Simulation summary

HfZr2Nb2N5 (R3m), under biaxial strain of +0.8% in the (0001) plane
functional: MACE-MPA-0 (machine-learned potential)
strain energy E_s: 1.541 meV per atom
mean in-plane stress (negative in compression): 2.660 GPa

EuGeN2 (P3m1), +1.2% uniaxial strain along [1-100]
functional: GGA-PBEsol
unit cell dimension a: 3.501 Å
length of lattice vector c: 5.854 Å
density ρ: 6.804 g/cm^3
mean nearest-neighbor separation: 1.987 Å
smallest first-neighbour distance of nitrogen: 1.810 Å
maximum first-shell bond length around nitrogen: 2.107 Å

GeSi5N8 (Pm)
functional: PET-OMat-S+D3(BJ) (machine-learned potential)
Hill shear modulus: 107.7 GPa
E_Hill: 279.0 GPa
polycrystalline Poisson's ratio ν (Hill average): 0.295
hardness (Vickers, empirical estimate): 16.27 GPa
polycrystalline longitudinal elastic wave velocity v_l: 10.17 km/s
v_t (polycrystal): 5.483 km/s

Ti5CN4 (I4/m), under biaxial strain of -0.8% in the (001) plane
functional: r2SCAN meta-GGA
atomic volume: 10 Å³/atom

NbMo2 (P-3m1), under biaxial strain of +1.2% in the (0001) plane
functional: PBEsol+SOC
remark: doubtful
mean Fermi speed: 7.183 10⁵ m/s

SrAs2O6 (P-31m), on the lattice of CaAs2O6
functional: GGA-PBE
hole effective mass m_h* harmonically averaged over directions: 2.764 m_0
Hill shear modulus: 70.35 GPa
E_Hill: 183.0 GPa
C11: 319.7 GPa
C12: 136.7 GPa

SiC7 (P-43m), +2% biaxial strain in the (001) plane
functional: HSE06@PBE
theoretical energy gap: 3.2 eV

TiIr2PtSi4 (Pm), [010] axis strained uniaxially by -3%
functional: r2SCAN meta-GGA
DOS within ~0.2 eV of E_F: 0.445 states/eV per atom
strain energy E_s: 3.296 meV per atom
σ_uniaxial (tensile > 0): -1.994 GPa

akimotoite (magnesium metasilicate) (R-3), under biaxial strain of -3% in the (0001) plane
functional: mBJ
electron effective mass m*: 0.45 m_0

Ge3Si7 (Cm), under biaxial strain of +2% in the (100) plane
functional: GFN1-xTB (tight binding)
strain energy E_s: 8.515 meV per atom
mean in-plane stress (negative in compression): 2.910 GPa

hcp cadmium metal
functional: GGA-PBE
out-of-plane (c-axis) ρλ product: 12.35 10⁻¹⁶ Ω m²

lithia (Li2O) (Fm-3m), under biaxial strain of +3.6% in the (001) plane
functional: PBE0@PBE
theoretical energy gap: 7.0 eV
experimental value: unstrained Li2O (Fm-3m): optical gap 6.6 eV (optical absorption)

Ca3Ga2O5Cl2 (I4/mmm), [110] axis strained uniaxially by +1%
functional: SevenNet-0+D3(BJ) (machine-learned potential)
atomic volume: 14 Å³/atom

YSc3GaN5 (Cm), in the YSc3InN5 lattice
functional: GGA-PBE
hole effective mass m_h* harmonically averaged over directions: 0.531 m_0

quartz (silicon dioxide) (P3_221)
functional: GGA-PBE
ΔE (vs. P41212 phase): 7.68 meV per atom

Ru2PtNiAl4 (R-3m)
functional: PET-OMat-S (machine-learned potential)
atomic volume: 13 Å³/atom

SnSi2O6 (C2), under biaxial strain of -2.4% in the (001) plane
functional: SevenNet-0+D3(BJ) (machine-learned potential)
strain energy E_s: 3.317 meV per atom
mean in-plane stress (negative in compression): -1.646 GPa

ZrTi2VC4 (Pmmm)
functional: vdW-DF-cx
DOS within ~0.2 eV of E_F: 0.311 states/eV per atom

Cd2SeSO8 (Amm2), under biaxial strain of +0.8% in the (001) plane
functional: GGA-PBE
atomic volume: 15 Å³/atom

GeSi3O8 (C2), under biaxial strain of -2.4% in the (100) plane
functional: rigid-ion Morse (force field)
strain energy E_s: 1.577 meV per atom
mean in-plane stress (negative in compression): -0.796 GPa

ScNbFe4 (P-6m2), pressurized to 7.5 GPa
functional: revPBE
DOS within ~0.4 eV of E_F: 1.033 states/eV per atom
spin polarization ratio near the Fermi energy: -4.01 %
maximum local spin moment: 1.682 μ_B

WMoS4 (P-6m2), +3.6% uniaxial strain along [0001], other dimensions held
functional: DFT-LDA
theoretical energy gap: 0.9 eV
experimental value: unstrained WMoS4 (alloy, P63/mmc): band gap 1.4 eV (photoluminescence at ambient conditions)

ZrRh (Pm-3m)
functional: optB88-vdW
DOS within ~0.2 eV of E_F: 0.961 states/eV per atom
mean Fermi speed: 5.449 10⁵ m/s

carbon (C) (Fmmm), [100] axis strained uniaxially by +2%
functional: rev-vdW-DF2
strain energy E_s: 10.73 meV per atom
σ_uniaxial (tensile > 0): 19.49 GPa